| Formula | Symmetry | System | Functional | Remark | Volume per atom [Å³ per atom] | measured |
|---|---|---|---|---|---|---|
| Rb2TeBr6 | I4/m | - | PET-OMat-S (machine-learned potential) | - | 39 | - |
| InAlO3 | P63/mmc | - | r²SCAN | - | 12 | - |
| BaCuAl6 | P4/mmm | - | rSCAN | - | 20 | - |
| Sn3HfSSe7 | P3m1 | - | r2SCAN+D3(BJ) | - | 26 | - |
| Li2CrO2 | P-3m1 | - | r²SCAN | not the ground state | 13 | - |
| Pd5NiGeSi2 | Amm2 | - | SOGGA11 | - | 15 | - |
| InLiTe2 | P3m1 | - | r2SCAN+rVV10 | - | 29 | - |
| PdTaHfSb3 | I212121 | - | vdW-DF2 | - | 24 | - |
| Al3MoTi2 | P2/m | - | r²SCAN | - | 16 | - |
| Cd2SeTe | I-42d | - | GGA-PBEsol | - | 31 | - |
| 4H-Au | P63/mmc | started as P63/mmc | EAM (force field) | - | 17 | Au (Fm-3m): volume 16.96 Å³/atom (diffraction) |
| RhZn | Pm-3m | - | DFT-LDA | - | 13 | - |
| SnGaMg2 | I4/mmm | - | HSE | - | 21 | - |
| Nb4Ta3Zr | P4/mmm | - | HSE | - | 18 | - |
| TaLuS4 | C2/c | under uniaxial strain of +0.5% in the [001] direction | PET-MAD-S 1.6 (machine-learned potential) | - | 21 | - |
| VTi | P21/m | - | WC | - | 15 | - |
| CdSnS2 | R-3m | - | r²SCAN | - | 22 | - |
| WS2 | P63mc | - | r2SCAN+rVV10 | - | 18 | WS2 (R3m): volume 17.74 Å³/atom (diffraction) |
| NaLuS2 | R-3m | - | vdW-DF2 | - | 23 | volume 21.69 Å³/atom (300 K, diffraction) |
| CoCeSi3 | Fmm2 | - | r2SCAN+rVV10 | - | 16 | - |
| Ga3AlSb4 | P-4m2 | - | r2SCAN+D4 | - | 29 | - |
| B5PAsSb3 | Imm2 | 1 GPa | OFR2 | - | 16 | - |
| CdMg4S5 | R3m | - | r²SCAN | - | 23 | - |
| Ca2AuO2Br | R-3m | - | GGA-PBEsol | - | 19 | - |
| KAsTe2 | R3m | - | TPSS | - | 33 | - |
| GaAgHf | P-6m2 | - | r²SCAN | - | 18 | - |
| Hg6S2Te3Se | Cm | - | PET-MAD-S 1.6 (machine-learned potential) | - | 31 | - |
| AlSiTe | R-3m | - | optB88-vdW | - | 28 | - |
| Cu2HfY3 | P4/mmm | - | PET-OMat-S (machine-learned potential) | - | 23 | - |
| ThSi2-type YSi2 | - | (001) plane strained biaxially by +1.5% | r2SCAN-L | - | 19 | unstrained YSi2 (P6/mmm): volume 17.71 Å³/atom (diffraction) |
| Pd7Co | I4/mmm | - | HSE | - | 15 | - |
| Pb5SrTe6 | C2/m | 3 GPa | r²SCAN | - | 33 | - |